Experimentally, AlN (F-43m) has a smallest direct gap of 5.93 eV (film, spectroscopic ellipsometry). When zinc blende AlN (P = 3 GPa) is calculated with DFT-LDA, the computed Eg (direct) is 4.439 eV.
We ran HSE06 hybrid DFT on CdTe3Zn2 [P31m, no. 157] and found that its computed Eg (direct) is 1.857 eV.
Experimentally, GeMg2O4 (spinel, Fd-3m) has an optical gap of 5.1 eV (film, spectroscopic ellipsometry). We ran GLLB-SC on spinel GeMg2O4 (P = 9 GPa) and found that its computed Eg (direct) is 6.480 eV.
Measurements on SSn (Pnma) find a smallest direct gap of 1.3 eV (orthorhombic). When herzenbergite (SSn) is calculated with B3PW91, the computed Eg (direct) is 2.269 eV.